monoclinic Sc₄GeSe₂P [No. 10] by PBEsol (remark: without LO-TO splitting) => highest-frequency Γ mode without LO–TO splitting 323 cm⁻¹
rhombohedral ordered Ge₀.₅Si₃.₅C [No. 160], biaxially strained by -3% in the (0001) plane by AM05 => DOS within ~0.2 eV of EF 0.180 states/eV per atom
monoclinic CoRh₄ [No. 12] by PBEsol+SOC => DOS within ~0.4 eV of EF 1.340 states/eV per atom, maximum spin magnetic moment on a single atom 1.670 Bohr magnetons, max. abs. orbital moment on a single atom 0.076 Bohr magnetons
monoclinic CdCaSrS₃ [No. 15] by PBEsol => Cd-site bond length averaged over the 6 nearest neighbours 2.783 Å
RbSc2Cl7 [Cmmm] by r2SCAN => static dielectric constant κ 13.2
hexagonal BN [No. 187] by rev-vdW-DF2 (remark: doubtful: two programs disagree under rev-vdW-DF2) => isotropic average of the lattice thermal conductivity tensor at 300 K 224.4 W/m·K, in-plane (⊥ c) lattice thermal conductivity at 300 K 334.2 W/m·K, lattice thermal conductivity in the c direction at 300 K 4.841 W/m·K, directionally averaged lattice thermal conductivity at 300 K without isotope scattering 275.9 W/m·K; vs experiment: BN (h-BN, P63/mmc): thermal conductivity = 602 W/(m K) (in the basal plane, 298 K, trilayer, uncertainty 247); BN (hexagonal, P63/mmc): thermal conductivity = 3 W/(m K) (along c, approximate value); BN (phase not stated): thermal conductivity = 60 W/(m K) (ceramic, 298 to 373 K)
hexagonal ordered Si₀.₅Sn₀.₅ [No. 187], biaxially strained by +1% in the (0001) plane by GFN1-xTB (tight binding) => E_strain 1.245 meV atom⁻¹, average in-plane stress (tensile positive) 0.841 GPa
purple plague (Al₂Au) [No. 225], -1.5% (111) biaxial strain, out-of-plane dimension fixed by PET-OMat-S (machine-learned potential) (remark: without LO-TO splitting) => highest-frequency Γ mode without LO–TO splitting 255 cm⁻¹
monoclinic YNa₂AsO₄ [No. 10] by SevenNet-l3i5 (machine-learned potential) => bulk elastic modulus 82 GPa
rhombohedral AgSb₃ [No. 166] by PBEsol => E_form 0.08 eV/atom
tetragonal ZnMgSSe [No. 115], +3% (001) biaxial strain, out-of-plane dimension fixed by r2SCAN (remark: without LO-TO splitting) => highest-frequency Γ mode without LO–TO splitting 356 cm⁻¹
Ga2Al4N3As3 [Pmm2] by EV93 => calculated band gap 0.00 eV
tetragonal CuNbTiHf [No. 99] by r2SCAN => E_form -0.01 eV/atom
cubic InNi₂ [No. 227] by MS-PBEl => mean atomic volume 13.6 Å³/atom; vs experiment: InNi2 (P63/mmc): volume = 13.56 Å³/atom (diffraction)
orthorhombic NbLu₃O₇ [No. 63] by PBEsol => E_form -3.33 eV/atom
trigonal Hg₅MgSe₄Te₂ [No. 156] by PET-OMat-S (machine-learned potential) => bulk elastic modulus 38 GPa
tetragonal ordered Sr₀.₈Ba₀.₂S [No. 139] by HSE06 => calculated band gap 3.32 eV
orthorhombic Pd₂Nb [No. 71] by OFR2 => DOS within ~0.2 eV of EF 0.609 states/eV per atom, ⟨vF⟩ 5.567 10⁵ m/s
rhombohedral PtNi₃Ba₈ [No. 166] by HISS => DOS within ~0.4 eV of EF 0.541 states/eV per atom, mixing enthalpy with respect to R-3m Ba₂Pt and R-3m Ba₂Ni 1.257 meV atom⁻¹
tetragonal ordered ZnZr₀.₅Ti₀.₅ [No. 99] by rev-vdW-DF2 => E_form -0.15 eV/atom
orthorhombic PbSnGe₂ [No. 26], biaxially strained by +1.6% in the (001) plane by PBEsol => DOS within ~0.2 eV of EF 0.106 states/eV per atom, E_strain 5.016 meV atom⁻¹, average in-plane stress (tensile positive) 1.630 GPa
tetragonal AlGa₃In₂P₆ [No. 115] by HSE06 => calculated minimum vertical band gap 2.068 eV, harmonic mean of the directional hole effective masses 0.258 m_0
Ti2ZnAl [P4/mmm] by r2SCAN => resistivity–mean free path product in the basal plane 8.687 10⁻¹⁶ Ω m², out-of-plane (c-axis) ρλ product 17.32 10⁻¹⁶ Ω m²
ε-Ti₂N [No. 136], -1.5% uniaxial strain parallel to [110] by GFN1-xTB (tight binding) (remark: without LO-TO splitting) => highest-frequency Γ mode without LO–TO splitting 386 cm⁻¹
ThCr2Si2-type Ir₂GdSi₂ by rev-vdW-DF2+U+SOC => DOS within ~0.4 eV of EF 0.343 states/eV per atom, maximum spin magnetic moment on a single atom 6.878 Bohr magnetons, max. abs. orbital moment on a single atom 0.001 Bohr magnetons
tetragonal Ga₂TiZn [No. 123], constrained to the MgTiGa₂ lattice by PBEsol => frequency of the lowest Γ-point optical mode (negative values denote imaginary frequencies) 126.2 cm⁻¹
tetragonal AuRu [No. 129] by HISS => C13 146.7 GPa, C33 262.8 GPa, C44 61.70 GPa, Voigt-Reuss-Hill Poisson ratio ν_VRH 0.323, vL (polycrystal) 4.454 km/s, polycrystalline transverse sound velocity 2.276 km/s
tetragonal PdTa [No. 123] by PET-OMAD-S (machine-learned potential) => Hill shear modulus 91.09 GPa, Hill Young's modulus EH 236.3 GPa, C11 345.9 GPa, C12 98.78 GPa, C13 130.9 GPa, C33 333.2 GPa
Ca2PdIn [Cmmm] by r2SCAN => unit-cell parameter a 5.077 Å, lattice parameter b 5.084 Å, lattice constant c 7.679 Å, mass density 5.049 g cm⁻³, ⟨dNN⟩ 3.124 Å, average distance between Pd and its 8 nearest neighbours 3.063 Å
monoclinic Rb₄SiCN₄ [No. 12] by r2SCAN+SOC (remark: doubtful: it includes the strain energy of another functional's geometry) => E_form -0.37 eV/atom
triclinic InLiRb₂Br₂Cl₄ [No. 2] by MACE-MPA-0 (machine-learned potential) => E_form -1.67 eV/atom
rhombohedral YTi₂S [No. 160], constrained to the Ti₂InS lattice by SevenNet-l3i5 (machine-learned potential) (remark: without LO-TO splitting) => highest-frequency Γ mode without LO–TO splitting 415 cm⁻¹